| Crystal | Space group | Method | Remark | Enthalpy of formation [eV atom⁻¹] | measured |
|---|---|---|---|---|---|
| CsTiSe₂ | C2/c | LAK | doubtful: it includes the strain energy of another functional's geometry | -1.5 | - |
| D0a Cu₃Ti | - | BEEF-vdW | - | -0.1 | - |
| Co2Cu3Ni3 | Pm | DFT (PBEsol) | - | 0.1 | - |
| FeMn₂Si₂ | Immm | vdW-DF-cx | doubtful: it includes the strain energy of another functional's geometry | -0.2 | - |
| CdZn₅ | P6̄2m | RPA@r2SCAN | doubtful: it includes the strain energy of another functional's geometry | 0.0 | - |
| LiZrPdIn | P4/nmm | r2SCAN meta-GGA | - | -0.4 | - |
| VSn₄Se₁₀ | P3̄m1 | rVV10 | - | -0.3 | - |
| NbWPtCu | Pmm2 | HSE06 hybrid DFT | doubtful: it includes the strain energy of another functional's geometry | -0.1 | - |
| C₅H₅NTe₃ | P1̄ | DFT-LDA | doubtful: it includes the strain energy of another functional's geometry | 0.3 | - |
| RuCuAl4 | C2/m | DFT (PBEsol) | - | -0.4 | - |
| Cu₂In₃Sn | Cmmm | SCAN+rVV10 | doubtful: it includes the strain energy of another functional's geometry | 0.2 | - |
| Sc₂GeSe₄ | C2/m | MACE-MPA-0 (machine-learned potential) | - | -1.3 | - |
| La₃YSc₂O₉ | P3m1 | DFT (PBEsol) | - | -3.5 | - |
| Cd₃Hg₄STe₆ | R3m | r2SCAN meta-GGA | - | -0.3 | - |
| SrAg2Ga3 | P6/mmm | r2SCAN meta-GGA | - | -0.3 | - |
| hexagonal Ni₃In | - | HSE06 hybrid DFT | doubtful | -0.1 | formation enthalpy = -46.93 kJ/mol (298.15 K, experimental value quoted from Schmid) |
| Sc₃Cu₄ | I4/mmm | DFT (PBEsol) | - | -0.2 | - |
| FeCoMn | Pnma | DFT (PBEsol) | - | -0.1 | - |
| D023 MnPd3 | I4/mmm | MS-B86bl | not the ground state; doubtful: it includes the strain energy of another functional's geometry | -0.3 | - |
| CdHgZnS3 | P3m1 | DFT-LDA | - | -0.6 | - |
| Mg₃Cu₃P₄ | P4̄3m | DFT (PBEsol) | - | -0.2 | - |
| PbGe₃Te₄ | Pm3̄m | SCAN | doubtful: it includes the strain energy of another functional's geometry | -0.1 | - |
| C₃H₂₀N₄Se₁₀ | Fmm2 | r2SCAN+D3(BJ) | - | -0.1 | - |
| MgMn4SeTe4 | R3m | PET-OMat-S+D3(BJ) (machine-learned potential) | - | -0.2 | - |
| Sc₃GaAl₄N₈ | Cm | r2SCAN+rVV10 | doubtful: it includes the strain energy of another functional's geometry | -1.6 | - |
| Na2LiMoO3F3 | R3 | r2SCAN meta-GGA | - | -2.7 | - |
| CoPt3Ni2Ti3 | Imm2 | HSE06 hybrid DFT | doubtful: it includes the strain energy of another functional's geometry | -0.1 | - |
| Co₇Ga₃ | C2/m | HSE06 hybrid DFT | doubtful | -0.3 | - |
| C4Cl3CoO4Pb | R3 | r2SCAN meta-GGA | doubtful: it includes the strain energy of another functional's geometry | -0.8 | - |
| NbNiSi | Imm2 | vdW-DF-cx | doubtful: it includes the strain energy of another functional's geometry | -0.7 | - |
| VPSe | Immm | MS0 | doubtful: it includes the strain energy of another functional's geometry | -0.5 | - |
| Li4TeO5 | I4/m | r2SCAN meta-GGA | - | -1.9 | - |